Calculated properties

When Ta7Mo (space group P2/m) is calculated with DFT-r2SCAN, the unit-cell parameter a is 2.858 Å, the cell length b is 9.248 Å and the c-axis length is 5.451 Å.

When pyrochlore scandium disilicate is calculated with DFT-r2SCAN, the unit-cell parameter a is 9.301 Å, the density ρ is 4.261 g/cm³, the ⟨dNN⟩ is 1.845 Å and the mean interatomic distance between silicon and its 6 nearest neighbouring atoms is 1.781 Å. Measurements on it find a = 9.287 Å (powder, X-ray diffraction) and a density of 4.28 g/cm³ (pyrochlore).

We ran DFT-r2SCAN on InAl3P2As2 (space group Cm) and found that its unit-cell parameter a is 13.30 Å, its cell length b is 4.015 Å, its c-axis length is 6.959 Å, its density ρ is 3.700 g/cm³, its ⟨dNN⟩ is 2.408 Å and its ∠(a, c) of the conventional cell is 100.0 deg.

When an In_Zn center in hexagonal ZnYGe (space group P6₃/mmc) (6.25% In doping) is calculated with DFT-r2SCAN, the unit-cell parameter a is 4.202 Å, the c-axis length is 15.96 Å, the mean dopant-site bond length (CN = 3) is 2.608 Å and the lattice volume change on a per-atom basis is 1.005 %.

When a Te_Se center (site 1 of 2) in triclinic SeS₂ (selenium disulfide) (space group P1) (1/12 substitution) is calculated with rVV10, the unit-cell parameter a is 4.424 Å, the cell length b is 6.311 Å, the c-axis length is 6.262 Å, the mean dopant-site bond length (CN = 2) is 2.546 Å and the lattice volume change on a per-atom basis is -0.182 %.

We ran r2SCAN+D3(BJ) on rhombohedral TiF (titanium monofluoride) (space group R3̄m) and found that its unit-cell parameter a is 2.945 Å, its c-axis length is 20.58 Å, its density ρ is 4.311 g/cm³, its ⟨dNN⟩ is 2.091 Å and its avg. interlayer spacing is 6.859 Å.

We ran DFT-r2SCAN on a Zr_Hf center (site 4 of 5) in orthorhombic TiHf₇C₂N₂ (space group Pmm2) (1/21 substitution) and found that its unit-cell parameter a is 3.273 Å, its cell length b is 7.608 Å, its c-axis length is 7.465 Å, its mean dopant-site bond length (CN = 3) is 2.242 Å and its lattice volume change on a per-atom basis is 0.237 %.

When a Sr_Pb center in orthorhombic PbNa₂I₄ (space group Cmmm) (1/4 substitution) is calculated with DFT-r2SCAN, the unit-cell parameter a is 9.131 Å, the cell length b is 13.05 Å, the c-axis length is 4.623 Å, the mean dopant-site bond length (CN = 6) is 3.275 Å and the lattice volume change on a per-atom basis is 0.574 %.

When a Ni_Si center in tetragonal ThSiSe (space group I4/mmm) (1/10 substitution) is calculated with DFT-r2SCAN, the unit-cell parameter a is 4.021 Å, the c-axis length is 17.56 Å, the mean dopant-site bond length (CN = 8) is 2.788 Å and the lattice volume change on a per-atom basis is -0.140 %.

We ran DFT-r2SCAN on a Ge_Ga center in tetragonal Al₄GaAs₂Sb₃ (space group I4̄m2) (1/5 substitution) and found that its unit-cell parameter a is 4.243 Å, its c-axis length is 29.81 Å, its mean dopant-site bond length (CN = 4) is 2.581 Å and its lattice volume change on a per-atom basis is 0.453 %.

We ran DFT-r2SCAN on a Hf_Zr center (site 2 of 2) in hexagonal AuZr₄C₂As (space group P6̄m2) (1/16 substitution) and found that its unit-cell parameter a is 3.419 Å, its c-axis length is 13.20 Å, its mean dopant-site bond length (CN = 3) is 2.317 Å and its lattice volume change on a per-atom basis is -0.214 %.

When trigonal Cu₃Ni₂Pt (space group P3m1) is calculated with DFT-PBEsol, the unit-cell parameter a is 2.586 Å, the c-axis length is 12.28 Å, the density ρ is 11.75 g/cm³, the ⟨dNN⟩ is 2.488 Å and the minimum interatomic distance is 2.466 Å.

When an Ag_Ni center (site 2 of 4) in orthorhombic Ni₅Pt₂Mn (space group Pmmm) (1/20 substitution) is calculated with DFT-PBEsol, the unit-cell parameter a is 3.640 Å, the cell length b is 3.624 Å, the c-axis length is 7.313 Å, the mean dopant-site bond length (CN = 12) is 2.632 Å and the lattice volume change on a per-atom basis is 1.642 %.

When a (101)-oriented film of InAg₂Sr₂ (thickness: approx. 9 Å, indexing: ordered cell) is calculated with DFT-PBEsol, the unit-cell parameter a is 8.045 Å, the cell length b is 9.110 Å, the ⟨dNN⟩ is 2.931 Å and the height difference Δz between the highest and lowest atoms is 8.869 Å.

We ran DFT-HSE06 on triclinic Al₁₀Pb₂Ga₁₃N₂₅ (space group P1) (near configuration) and found that its unit-cell parameter a is 7.760 Å, its cell length b is 9.570 Å, its c-axis length is 9.590 Å and its d_min(Pb–Pb) is 3.062 Å.

We ran DFT-PBEsol on a Cu_Ni center (site 3 of 4) in tetragonal Ni₄PdPtFe₆ (space group P4mm) (12.5% Cu doping) and found that its unit-cell parameter a is 2.567 Å, its c-axis length is 21.38 Å, its mean dopant-site bond length (CN = 12) is 2.531 Å and its lattice volume change on a per-atom basis is 0.391 %.